First-principles data

SCAN run on Co9TaTi2 (P4/mmm, #123) finished: enthalpy of formation = -0.1 eV atom⁻¹
PET-OMAD-S (machine-learned potential) run on TiWSi2(010) (P-6m2, #187), 8.9 Å film finished: γ_surf = 2.2 J/m²
SevenNet-0+D3(BJ) (machine-learned potential) run on GaInN2 (Pmc2_1, #26), neutral indium monovacancy, 32-atom cell, from the pure elements finished: E_f = 6.2 eV
PW91 run on chalcostibite CuSbS2 finished: average volume per atom = 22 A^3/atom [experiment: volume 20.70 Å³/atom (diffraction)]
PBE run on InScYN3 (Imm2, #44), mercury on the indium site, under -1% of biaxial strain in the (100) plane, 1 in 5 finished: cell length a = 3.311 angstrom, b = 3.383 angstrom, cell length c = 14.03 angstrom, mean dopant–neighbour distance over the 6 closest atoms = 2.484 angstrom, volume change per atom = 0.587 %
LDA run on MnBe3(111) (Pm-3m, #221), 11.2 Å film (remark: doubtful) finished: E_vac − E_F = 5.4 eV
r²SCAN run on M'-TaYO4, fluorine on the oxygen site (4-fold site), 1 in 16 finished: total magnetization of the cell = 1 Bohr magnetons, largest on-site spin moment = 0.284 Bohr magnetons
PET-OMat-S (machine-learned potential) run on IrTe2(110) (C2/m, #12), 9.3 Å film finished: γ_surf = 0.9 J/m²
PBEsol run on SbVTe4 (Pmn21), (100) surface, 5.4 Å film finished: E_vac − E_F = 4.6 eV
PBEsol run on hexagonal CdS(11-20), 8.4 Å film finished: E_vac − E_VBM = 6.2 eV [experiment: CdS (P63mc): ionisation energy 7.21 eV]
SevenNet-0 (machine-learned potential) run on BiLiSe2 (R-3m, #166), neutral lithium antisite on the bismuth site, 28-atom cell, from the pure elements finished: E_f = -0.5 eV
LAK run on rocksalt BaO, neutral barium monovacancy, 32-atom cell finished: theoretical largest E_g near the Fermi energy = 2.666 eV, theoretical energy separation between the highest filled and lowest empty states = 0.000 eV [experiment: undoped BaO (Fm-3m): band gap 4.2 eV (single crystal)]
r²SCAN run on tetragonal scheelite VBiO4(001), 11.6 Å film finished: mean NN distance = 1.823 angstrom, distance between the top and bottom atomic planes of the slab = 10.44 angstrom
PW91 run on β-FeB(001) (Pnma, #62), 9.9 Å film finished: net magnetization = 0.8 μB per atom
PBEsol run on RuFe2Ni (P4/mmm), (110) surface, 8.4 Å film finished: γ_surf = 2.3 J/m²
MACE-MPA-0 (machine-learned potential) run on Sn2KRbO3 (R-3m, #166) finished: average volume per atom = 24 A^3/atom
r²SCAN run on CuPt-ordered InGaSb2 (R3m) finished: cell length a = 4.488 angstrom, cell length c = 22.05 angstrom, ρ = 5.545 g/cm3, mean NN distance = 2.705 angstrom, shortest nearest-neighbor distance = 2.656 angstrom
MACE-MPA-0 (machine-learned potential) run on alpha′-FeCo(110), 8.0 Å film finished: γ_surf = 2.4 J/m²
PBEsol run on wurtzite GaP (P63mc), Si substituting for Ga, 1 in 18 finished: theoretical largest E_g near the Fermi energy = 1.092 eV, theoretical energy separation between the highest filled and lowest empty states = 0.000 eV [experiment: GaP (P63mc): band gap 2.19 eV (nanostructure, film, 10 K, photoluminescence excitation)]
r²SCAN run on ZnCdO2(11-20) (R3m, #160), 5.1 Å film finished: E_vac − E_VBM = 5.7 eV
r²SCAN run on LiSbO2 (P4mm, #99), 2D slab, 3 layers finished: directionally averaged hole effective mass (harmonic mean) = 1.713 m_0
PET-MAD-S 1.6 (machine-learned potential) run on Ge2As2Te5 (P-3m1), neutral F interstitial, 36-atom cell, from the pure elements (remark: doubtful: it includes the strain energy of another functional's geometry) finished: E_f = -1.8 eV
PBEsol run on Co4SiGe (Pmc2_1, #26) finished: cell length a = 3.716 angstrom, b = 7.057 angstrom, cell length c = 4.882 angstrom
r²SCAN run on MoWTa (I4mm, #107), neutral molybdenum antisite on the tungsten site, 27-atom cell finished: mean density of states in a window of roughly ±0.4 eV centred on E_F = 0.418 states/eV per atom
r²SCAN run on alpha-MgCl2, 2D slab, 4 layers finished: E_vac − E_CBM = 1.9 eV
r²SCAN run on ScInN2 (C2/m), (010) surface, 4.8 Å film finished: γ_surf = 2.5 J/m²
LDA run on AlAuSe2 (Pmn2_1, #31), 2D slab, 2 layers finished: theoretical minimum direct band gap = 0.522 eV
LDA run on reidite (ZrSiO4), (001) surface, 10.5 Å film finished: E_vac − E_VBM = 7.7 eV
PBEsol run on Ge5Si3 (R3m, #160), boron on the silicon site (site 1 of 3), 1 in 12 finished: substitutional energy = 0.9 eV
SevenNet-0+D3(BJ) (machine-learned potential) run on ZnCdS2 (P3m1, #156) finished: average volume per atom = 22 A^3/atom
PBEsol run on CuCaP(11-20) (P6_3/mmc, #194), 6.0 Å film finished: E_vac − E_VBM = 4.2 eV
PBEsol run on NiZnAs2Te2 (Pmn21) finished: elastic Debye temperature θ_D = 199.7 K